Sn$_{2}$GeSi in Pmm2, #25, +0.75% biaxial strain in the (100) plane
functional: PBEsol
mean atomic volume: 27.9 Å3/atom

AgCu$_{2}$Ga in F-43m, #216
functional: r2SCAN
remark: doubtful: it includes the strain energy of another functional's geometry
enthalpy of formation: 0.04 eV per atom

AuCu$_{5}$Sn$_{6}$ in P-3m1, #164, at 2 GPa
functional: SevenNet-l3i5 (machine-learned potential)
mean atomic volume: 19.5 Å3/atom

ilmenite-type MnGeO3 in R-3, at 15 GPa
functional: r2SCAN
mean atomic volume: 9.7 Å3/atom
experimental value: MnGeO3 (Pbca) at ambient pressure: volume 12.07 Å³/atom (diffraction)